Computed values

We ran PBEsol on β-MoB2 in R-3m (at 5 GPa) and found that its V/N is 8.9 Å3/atom. Measurements on MoB2 (P6/mmm) at ambient pressure find a volume of 8.27 Å³/atom (diffraction).